First-principles data

[MACE-MPA-0 (machine-learned potential)] YLuTa2O8 (#5): bulk modulus B = 158 GPa
[SevenNet-0 (machine-learned potential)] Al6NP5 (#21): bulk modulus B = 100 GPa
[MACE-MPA-0 (machine-learned potential)] Pb6SSe3Te2 (#156): bulk modulus B = 42 GPa
[PET-OMat-S (machine-learned potential)] InN (F-43m): bulk modulus B = 120 GPa [experiment: InN (wurtzite, P63mc): bulk modulus 125 GPa (X-ray diffraction)]
[SevenNet-l3i5 (machine-learned potential)] ZrWO4 (Pc): bulk modulus B = 206 GPa
[MACE-MPA-0 (machine-learned potential)] Ti5C2N3 (#166): bulk modulus B = 270 GPa
[PBEsol] rutile titania: bulk modulus B = 228 GPa [experiment: bulk modulus 209 GPa (rutile, from high-pressure experiments)]
[LDA] Ga3PAsSb (#156), lattice parameters set to In3PAsSb values: bulk modulus B = 21 GPa
[PET-MAD-S 1.6+D3(BJ) (machine-learned potential)] ordered AlSe0.5S0.5 (#187): bulk modulus B = 33 GPa
[PET-OMat-S (machine-learned potential)] ZrSiC2 (R3m): bulk modulus B = 153 GPa
[SevenNet-l3i5 (machine-learned potential)] Mg14SiPb (#38): bulk modulus B = 37 GPa
[PET-OMat-S (machine-learned potential)] ordered Cd0.25Hg0.75Se0.25Te0.75 (#123): bulk modulus B = 48 GPa
[LDA] zinc-blende ZnO: bulk modulus B = 162 GPa [experiment: ZnO (zincite, P63mc): bulk modulus 141.1 GPa (adiabatic)]
[r²SCAN] wurtzite AlN (P63mc): bulk modulus B = 211 GPa [experiment: bulk modulus 220 GPa (wurtzite)]
[LDA] ordered Ga0.5Al0.5As (#156): bulk modulus B = 74 GPa
[MACE-MPA-0 (machine-learned potential)] Ir6AgNi (P-6m2): bulk modulus B = 291 GPa
[PET-MAD-S 1.6 (machine-learned potential)] ordered ZnS0.75Se0.25 (#156): bulk modulus B = 71 GPa
[CHGNet 0.3.0 (machine-learned potential)] IrMnSb (#216), lattice parameters set to NiMnSb values: bulk modulus B = 180 GPa
[SevenNet-0 (machine-learned potential)] In4GaAs2Bi3 (I-4m2): bulk modulus B = 37 GPa
[PET-OMat-S (machine-learned potential)] BaHfSb2 (I4/mmm): bulk modulus B = 40 GPa
[PET-OMat-S (machine-learned potential)] ThAl (Cmcm): bulk modulus B = 69 GPa
[PBE] fcc aluminum: bulk modulus B = 80 GPa [experiment: bulk modulus 72.2 GPa (fcc, 298 K)]
[PET-MAD-S 1.6 (machine-learned potential)] Ca2Pb3Ga3 (#115): bulk modulus B = 41 GPa
[PET-OMat-S (machine-learned potential)] CoNi4Si10 (#87): bulk modulus B = 144 GPa
[PBE] InGaAlAs3 (#156): bulk modulus B = 58 GPa
[MACE-MPA-0 (machine-learned potential)] GeSi5C5Sn (#8): bulk modulus B = 150 GPa
[PBEsol] Li3PbGaTe4 (#215): bulk modulus B = 33 GPa
[PBEsol] tantalum phosphide (#109): bulk modulus B = 220 GPa [experiment: bulk modulus 225 GPa (synchrotron XRD in a diamond anvil cell)]
[PBEsol] Ag2AlGaTe4 (I-4): bulk modulus B = 52 GPa
[MACE-MPA-0 (machine-learned potential)] WMoO4 (Cmmm) (remark: doubtful: it relaxed to a cell whose proportions differ from the given one's by over 8%): bulk modulus B = 205 GPa
[PBEsol] ordered Ba0.5Ca0.5ZrO3 (#225): bulk modulus B = 165 GPa
[PBEsol] KSrIn3P4 (#215): bulk modulus B = 43 GPa